| Formula | Space group | System | Functional | E_vac − EF [eV] | expt. |
|---|---|---|---|---|---|
| Sc4AuGa3 | P4/mmm, No. 123 | (118) face | r²SCAN+rVV10 | 3.61 | - |
| Pd5Bi2 | C2/m, No. 12 | (001) face | r²SCAN | 4.46 | - |
| Cu3Au-type TiPt3 | - | (111) face | r²SCAN | 5.25 | work function = 5.02 eV (single crystal, (111) face, ultraviolet photoelectron spectroscopy) |
| CeRhGe3 | I4mm, No. 107 | (100) face | r²SCAN | 3.93 | - |
| delta-Ni2Al3 | - | (02-21) face, spin polarization neglected | r²SCAN | 4.23 | - |
| Pd5B2 | C2/c, No. 15 | (201) face | r²SCAN | 4.80 | - |
| La3Ni4Si4 | Immm, No. 71 | (114) face, spin polarization neglected | r²SCAN | 3.34 | - |
| Ti3Nb2Mo | P2_1/m, No. 11 | (102) face | r²SCAN | 3.41 | - |
| CuAl2-type dichromium boride | - | (111) face, spin polarization neglected | r²SCAN | 4.40 | Cr2B (phase not stated): work function = 2.58 eV (298 K) |
| Ti5N2 | C2/c, No. 15 | (510) face | GGA-PBEsol | 4.09 | - |
| Ta3Si2 | P4/mbm, No. 127 | (211) face | r²SCAN | 4.25 | - |
| MgZn2-type ZrRu2 | - | (11-22) face | r²SCAN | 4.23 | - |
| Sr2CuSi3 | Fmmm, No. 69 | (012) face | r²SCAN | 3.36 | - |
| Li2CaAu3 | P6_3/mmc, No. 194 | (10-12) face | r²SCAN | 3.00 | - |
| Tb2PdGe2 | C2/m, No. 12 | (31-3) face | r²SCAN | 3.53 | - |
| L12 Pt3Sn | Pm-3m | (111) surface | r²SCAN | 5.20 | - |
| La4S2Cl3 | P-3m1, No. 164 | (0001) face | r²SCAN+rVV10 | 3.89 | - |
| Ru3Rh | P6_3/mmc, No. 194 | (10-11) face | r²SCAN | 4.59 | - |
| MgPd2Al | P4/mmm, No. 123 | (110) face | r²SCAN | 4.42 | - |
| MnCu4In | P6_3mc, No. 186 | (10-10) face | r²SCAN | 4.42 | - |
| LaN2 | C2/c, No. 15 | (111) face | r²SCAN | 2.56 | - |
| SbSe2 | R-3m, No. 166 | (0001) face | r²SCAN+D4 | 5.40 | - |
| VCr2C | Cmcm, No. 63 | (021) face, spin polarization neglected | r²SCAN | 4.64 | - |
| Ti3Pt | Pm-3n | (321) surface | r²SCAN+rVV10 | 3.70 | - |